{"compound": "ordered MgSe₀.₅S₁.₅", "space_group": "No. 6", "method": "GGA-PBEsol", "remark": "doubtful: it relaxed to a cell whose proportions differ from the given one's by over 8%", "reciprocal of the direction-averaged inverse hole effective mass [mₑ]": 0.604, "highest Γ-point phonon frequency of the simulation cell [cm^-1]": 476.3, "ΔE_mix vs. R-3m MgSe₂ and R-3m MgS₂ [meV/atom]": 14.27}
{"compound": "Zn₆AuCu₂Nb₃", "space_group": "No. 65", "method": "r²SCAN", "mass per unit volume [g/cc]": 9.345, "mean nearest-neighbor separation [angstrom]": 2.630, "cell length a [angstrom]": 3.984, "lattice parameter b [angstrom]": 12.02, "lattice parameter c [angstrom]": 7.387, "mean nearest-neighbour (NN) distance of copper for a coordination number of 12 [angstrom]": 2.673}
{"compound": "PbH₂CdO₂Cl₂", "space_group": "No. 156", "method": "MACE-MPA-0 (machine-learned potential)", "enthalpy of formation [eV atom⁻¹]": -1.23}
{"compound": "Al₂Co₃Si", "space_group": "No. 123", "method": "r²SCAN", "net magnetization [μB per atom]": 0.24}
{"compound": "In7P2As3Sb2", "space_group": "R3m", "system": "-0.75% uniaxial strain along [1-100]", "method": "GGA-PBEsol", "E_strain [meV/atom]": 0.213, "axial stress under uniaxial loading (tensile positive) [GPa]": -0.408}
{"compound": "sodium ozonide (NaO₃)", "space_group": "No. 4", "system": "-0.5% uniaxial deformation along [001]", "method": "PET-OMat-S (machine-learned potential)", "mean atomic volume [Å³ per atom]": 14.1, "lab value": "unstrained NaO3 (Imm2): volume = 13.33 Å³/atom (diffraction)"}
{"compound": "SrAu2O4", "space_group": "I41/a", "method": "r²SCAN", "computed minimum direct energy gap [eV]": 1.981}
{"compound": "InCuPtMg", "space_group": "No. 216", "method": "optPBE-vdW", "lowest optical phonon frequency at Γ (imaginary shown as negative) [cm^-1]": 81.79}